Ga7As5Sb2 (space group R3m) | GFN1-xTB (tight binding) | volume: 25.5 Å^3/atom
CsGaTe2 (space group Ama2) | PET-MAD-S 1.6 (machine-learned potential) | volume: 46.8 Å^3/atom; vs experiment: CsGaTe2 (C2/c): volume = 38.40 Å³/atom (diffraction)
MnCo2 (space group Fd-3m) | DFT-r2SCAN | volume: 12.2 Å^3/atom
NiCu4Al2 (space group I4mm) | DFT-r2SCAN | volume: 12.3 Å^3/atom
Fe2CoGe (space group F-43m), +2% biaxial strain in the (110) plane | MACE-MPA-0 (machine-learned potential) | volume: 12.1 Å^3/atom
LaInWO6 (space group P312) | DFT-r2SCAN | volume: 14.3 Å^3/atom
CdScSbS (space group R3m) | DFT-r2SCAN | volume: 30.2 Å^3/atom
MgSnCl6 (space group R-3) | PBEsol+D3 | volume: 22.7 Å^3/atom
Hf2GaN (space group P63/mmc) | DFT-PBEsol | volume: 15.1 Å^3/atom
AuOF (space group C2/m) | DFT-PBEsol | volume: 15.4 Å^3/atom
Ag12CuIn3 (space group P4/mmm) | PET-OMAD-S (machine-learned potential) | volume: 17.1 Å^3/atom
Ru2AgCu3 (space group Amm2), -1.5% uniaxial strain along [001] | DFT-PBEsol | volume: 13.1 Å^3/atom
NbS2 (space group P63/mmc), started as P63/mmc | r²SCAN+D3(BJ) | volume: 19.1 Å^3/atom
Al2Ga3N3As2 (space group C2), +1.5% biaxial strain in the (001) plane | DFT-HSE06 | volume: 14.9 Å^3/atom
VWB4 (space group Pmmm), +2% uniaxial strain along [100] | DFT-PBEsol | volume: 8.3 Å^3/atom
carbon dioxide (space group P42/mnm), at 6 GPa | SevenNet-0+D3(BJ) (machine-learned potential) | volume: 10.5 Å^3/atom; vs experiment: CO2 (Pa-3) at ambient pressure: volume = 14.82 Å³/atom (150 K, diffraction)